Crystal  Symmetry  Case  Method  Remark  Cell volume per atom [Å³ per atom]  experimental value
Ca2ScNbO6  P4/mmm  -  PBEsol  -  12.8  -
W₄S₃Se₅  #156  +3% biaxial strain in the (0001) plane  PET-OMat-S+D3(BJ) (machine-learned potential)  -  19.9  -
Fe₃Si  #221  -  PBE  -  11.5  Fe3Si (Fm-3m): volume 11.34 Å³/atom (diffraction)
LiCo₆P₄  #187  -  PET-OMat-S (machine-learned potential)  -  11.2  -
diamond (C)  -  -1% biaxial strain in the (111) plane  r²SCAN+D3(BJ)  -  5.5  unstrained C (Fd-3m): volume 5.67 Å³/atom (diffraction)
InAlN₂  #141  at 9 GPa  PET-OMat-S (machine-learned potential)  -  10.4  -
ThCoGa4  Cmcm  -  AM05  -  17.2  -
OsTcO₆  #123  at 4 GPa  PBEsol  -  12.7  -
CsFeS₂  #71  +0.5% uniaxial strain along [010]  PBE  doubtful: it relaxed to a cell whose proportions differ from the given one's by over 8%  29.9  unstrained CsFeS2 (Immm): volume 28.79 Å³/atom (diffraction)
HfZrNiP  #6  -  MACE-MPA-0 (machine-learned potential)  -  16.4  -
Ag₅Ge₂  #166  -  SCAN  -  18.0  -
SnGeO₃  #12  -  rev-vdW-DF2  -  13.8  -
RuPtS₄  #65  at 3 GPa  PBE  -  17.9  -
MgSc₂PbO₆  #44  -  r2SCAN  -  12.3  -
Ca₂Ni₅Ga₆Al₆  #166  -  PBE  -  15.8  -
Fe₃Co₂Ni  #10  -1% biaxial strain in the (100) plane  PBE  -  11.3  -
Li5AgO2S  P4/mmm  -1.5% uniaxial strain along [100]  PBEsol  -  12.8  -
W₄SSe₇  #156  +2% biaxial strain in the (0001) plane  GFN1-xTB (tight binding)  -  19.2  -
ZrTaNbVC₄  #160  -  PBEsol  -  10.8  -
cubic perovskite PbSnO₃  -  -  PET-OMAD-S (machine-learned potential)  -  13.5  PbSnO3 (Fd-3m): volume 15.39 Å³/atom (diffraction)
hcp Ag  P63/mmc  +0.75% biaxial strain in the (11-20) plane  SCC-DFTB (tight binding)  -  19.4  unstrained Ag (P63/mmc): volume 17.81 Å³/atom (diffraction)
Ni3In2S2  R-3m  +3% uniaxial strain along [0001]  PBE  -  16.9  -
Zn₂SSe  #156  P3m1 order with 38% unlike pairs  Stillinger-Weber (force field)  -  21.4  -
PtCoNi₂Si₄  #6  +0.8% uniaxial strain along [010]  PBEsol  -  12.5  -